DFT results

crystal, space group, case, theory, remark, result, lab value
NiSi2, Fm-3m, -2.25% biaxial strain in the (110) plane, GFN1-xTB (tight binding), without LO-TO splitting, highest zone-center phonon 242 cm⁻¹, -
orthorhombic Ta2Ni, #69, -, HSE06, -, volume 15.4 Å³ per atom, Ta2Ni (I4/mcm): volume 15.69 Å³/atom (diffraction)
trigonal RaMgPH, #156, +0.5% biaxial strain in the (0001) plane, r2SCAN, -, lattice constant a 4.490 Å; lattice constant c 5.277 Å; density 5.088 g/cm³; mean distance to the nearest neighbour 2.272 Å; shortest distance from Mg to its first shell of neighbours 1.905 Å; longest distance from Mg to its first shell of neighbours 1.905 Å, -
MoCdInF6, P312, -, CAM-B3LYP, -, largest spin moment on one atom 2.598 μB, -
hexagonal ZrNi2In, #194, -, MACE-MPA-0 (machine-learned potential), -, bulk modulus 136 GPa, -
Cu2HfTe3, P21/m, -, optB88-vdW, doubtful: the result may owe much to the strain of another method's geometry, computed band gap 0.00 eV, -
tetragonal ZnLaPt, #129, -, r2SCAN, -, density 10.08 g/cm³; mean distance to the nearest neighbour 2.836 Å; lattice constant a 4.220 Å; lattice constant c 7.385 Å; mean distance from the Zn site to its 8 nearest neighbours 2.853 Å, -
triclinic RbCdAsBr3Cl3, #1, -, r2SCAN, without LO-TO splitting, highest zone-center phonon 238 cm⁻¹, -
rhombohedral Li4BaSb2, #166, -, PET-MAD-S 1.6 (machine-learned potential), -, volume 24.8 Å³ per atom, -
orthorhombic CrIrTe, #63, -, optB88-vdW, -, density of states within about 0.2 eV of the Fermi level 0.411 states/eV per atom, -
orthorhombic HfSi2GeO8, #35, -, r2SCAN, -, lattice constant a 6.114 Å; lattice constant b 6.326 Å; lattice constant c 5.783 Å; density 6.463 g/cm³; mean distance to the nearest neighbour 1.816 Å; shortest distance from Si to its first shell of neighbours 1.760 Å, -
trigonal Na6OTe2, #164, -, PBEsol+D4, -, static dielectric constant 11.9, -